{"formula": "C15 YAl2", "xc": "r2SCAN meta-GGA", "volume [Å³ per atom]": 20.2}
{"formula": "Cs2AgBiCl6 double perovskite", "sg": "Fm-3m", "observed": "highest zone-centre phonon 282 cm⁻¹ (powder, Raman)", "xc": "DFT (PBEsol)", "remark": "without LO-TO splitting", "highest zone-center phonon [cm⁻¹]": 273}
{"formula": "rhombohedral Sn3Si7", "sg": "R3m", "xc": "DFT (PBEsol)", "elastic constant C44 [GPa]": 39.01, "Poisson's ratio (Hill average)": 0.254, "Vickers hardness (empirical estimate) [GPa]": 6.219, "longitudinal speed of sound in a polycrystal [km/s]": 5.722, "transverse speed of sound in a polycrystal [km/s]": 3.285, "elastic Debye temperature [K]": 376.3}
{"formula": "IrO2", "sg": "P42/mnm", "case": "-1% uniaxial strain along [110]", "observed": "unstrained IrO2 (P42/mnm): volume 10.68 Å³/atom (diffraction)", "xc": "r2SCAN meta-GGA", "volume [Å³ per atom]": 10.5}
{"formula": "orthorhombic InGaSeTe", "sg": "Fmmm", "xc": "DFT (PBEsol)", "formation energy [eV per atom]": -0.35}
{"formula": "h-ScN", "observed": "ScN (Fm-3m): volume 10.94 Å³/atom (diffraction)", "xc": "revPBE", "volume [Å³ per atom]": 13.8}
{"formula": "orthorhombic ZnPb", "sg": "Pmma", "xc": "DFT (PBE)", "density [g/cm³]": 8.947, "mean distance to the nearest neighbour [Å]": 2.899, "lattice constant a [Å]": 4.400, "lattice constant b [Å]": 3.877, "lattice constant c [Å]": 5.932, "mean distance from the Pb site to its 12 nearest neighbours [Å]": 3.414}
{"formula": "monoclinic Mg3Al2N4", "sg": "C2/c", "case": "-2.25% biaxial strain in the (010) plane", "xc": "PBE+D3", "computed band gap [eV]": 3.01}